We ran rMS-RPBEl on Ti3Cu [P4/mmm] and found that its DOS within ~0.2 eV of E_F is 0.903 states/eV per atom and its average electron speed at the Fermi level is 2.083 10⁵ m/s.
We ran rVV10 on SeO2 [P42/mbc] (-3% biaxial strain in the (001) plane, other dimensions held) and found that its strain energy per atom is 6.047 meV atom⁻¹ and its half-trace of the in-plane stress tensor (compression negative) is -2.362 GPa.
When Na2MgH4 [I4/mmm] is calculated with TASK (remark: doubtful), the reciprocal of the direction-averaged inverse hole effective mass is 1.192 m_0.
When 1T-NbSe2 [P-3m1] (+1.8% shear strain between [11-20] and [0001]) is calculated with GFN1-xTB (tight binding), the DOS within ~0.2 eV of E_F is 1.216 states/eV per atom, the average electron speed at the Fermi level is 2.030 10⁵ m/s, the strain energy per atom is 0.726 meV atom⁻¹ and the τ is 0.751 GPa.
We ran r2SCAN meta-GGA on TaNb2Ti2Mo [Cmmm] and found that its ρ is 8.957 g cm⁻³, its ⟨d_NN⟩ is 2.784 Å, its lattice parameter along the a axis is 3.238 Å, its unit-cell edge length b is 4.647 Å, its lattice parameter c is 13.76 Å and its avg. NN distance at the Ti site (8 neighbors) is 2.837 Å.
When RuV5 [Cmmm, #65] (ε_biax = +1.5% in the (100) plane) is calculated with r2SCAN meta-GGA, the average volume per atom is 13 Å³/atom.
We ran HSE12 on GeLaNi4 [Cmmm, #65] and found that its DOS within ~0.4 eV of E_F is 0.370 states/eV per atom.
When hexagonal TeZn [P6_3mc, #186] is calculated with DFT-LDA, the average volume per atom is 27 Å³/atom. Measurements on it find a volume of 27.59 Å³/atom (diffraction).
When CdHgS4Zn2 [Cm, #8] is calculated with HSE06 hybrid DFT, the lowest ω_opt(Γ) (< 0 if imaginary) is 33.03 cm⁻¹.
We ran r²SCAN+SOC on Sc4Se3STe2 [C2] and found that its average electron effective mass is 0.61 m_0.
We ran r²SCANh on Na2ZnSnCl6 [R3] (on the lattice of Na2CdSnCl6) and found that its theoretical bandgap energy is 3.9 eV.
We ran vdW-DF2 on Ba2HFCl2 [P-4m2] and found that its second-order elastic constant C33 is 55.70 GPa, its second-order elastic constant C44 is 18.40 GPa, its isotropic Poisson ratio (VRH) is 0.294, its polycrystalline longitudinal sound velocity is 3.955 km/s, its transverse sound velocity v_t of the polycrystalline aggregate is 2.136 km/s and its Debye temperature (elastic) is 243.9 K.
When Cs2P2SO5 [Imm2] (+2% biaxial strain in the (001) plane) is calculated with DFT-LDA, the average volume per atom is 22 Å³/atom.
We ran DFT (PBEsol) on AlIn3P4 [P-43m] (-3% uniaxial strain along [111], other dimensions held) (remark: doubtful) and found that its average ε_∞ is 10.11 and its isotropically averaged refractive index n(λ → ∞) is 3.179.
When BrGaS [Pmn2_1, #31] is calculated with MACE-MPA-0+D3(BJ) (machine-learned potential), the G_VRH is 10.97 GPa, the isotropic Young's modulus in the Voigt–Reuss–Hill (VRH) scheme is 27.14 GPa and the isotropic Poisson ratio (VRH) is 0.237.
When Ag2CdGeSe2Te2 [C2, #5] is calculated with PET-MAD-S 1.6 (machine-learned potential), the E_f is -0.3 eV/atom.
When F2HLi [P6_3/mmc, #194] is calculated with HISS, the theoretical bandgap energy is 11.9 eV.
When B5P3AsSb [R3m] is calculated with r²SCAN+SOC, the theoretical E_g (direct) is 1.799 eV.
We ran r²SCAN+SOC on AsGa2In3Sb4 [R3m, #160] and found that its average volume per atom is 31 Å³/atom.
We ran v2-sregTM on Ag2Rh3Zn [P4/mmm, #123] and found that its DOS within ~0.2 eV of E_F is 1.309 states/eV per atom, its spin polarization ratio near the Fermi energy is -27.65 % and its maximum site-projected spin moment is 0.766 Bohr magnetons.
When PbHgSe2 [P3m1] is calculated with SOGGA11, the theoretical bandgap energy is 0.7 eV.
When K3P [P6_3/mmc, #194] is calculated with DFT (PBEsol), the B_0 is 15 GPa.
We ran SevenNet-0 (machine-learned potential) on Ag2BaSeSiTe3 [Cm, #8] and found that its E_f is -0.6 eV/atom.
We ran evGW@r²SCAN on Ca3N2 [P-3m1] (+2.4% biaxial strain in the (10-10) plane, other dimensions held) and found that its theoretical bandgap energy is 2.8 eV. As measured, unstrained Ca3N2 (α, anti-bixbyite, Ia-3) has a band gap of 1.55 eV.
When rhombohedral In2S4Zn [R3m, #160] (ε_biax = +1% in the (0001) plane) is calculated with r²SCAN+D3(BJ), the average volume per atom is 23 Å³/atom. Experimentally, unstrained In2S4Zn (R3m) has a volume of 22.65 Å³/atom (diffraction).
When Co3Ge [Pm-3m] is calculated with DFT (PBEsol), the DOS within ~0.2 eV of E_F is 1.684 states/eV per atom, the average electron speed at the Fermi level is 1.464 10⁵ m/s, the spin polarization ratio near the Fermi energy is -50.94 % and the maximum site-projected spin moment is 0.905 Bohr magnetons.
We ran SevenNet-l3i5 (machine-learned potential) on LiNaTe2Zn [P3m1, #156] and found that its average volume per atom is 27 Å³/atom.
When CCaFe [P4/nmm, #129] is calculated with PET-OMat-S (machine-learned potential), the average volume per atom is 16 Å³/atom.
When ReTa [Pm-3m, #221] is calculated with SevenNet-0 (machine-learned potential), the average volume per atom is 16 Å³/atom.
When NaCuC2 [P4/mmm] is calculated with SCAN, the reciprocal of the direction-averaged inverse hole effective mass is 1.609 m_0.
When Ag3CuSr2Te4 [C222, #21] is calculated with r2SCAN meta-GGA, the average volume per atom is 27 Å³/atom.
When Co2HfSi2 [I4/mmm, #139] (ε_biax = -1.5% in the (100) plane) is calculated with HSE06 hybrid DFT, the average volume per atom is 13 Å³/atom.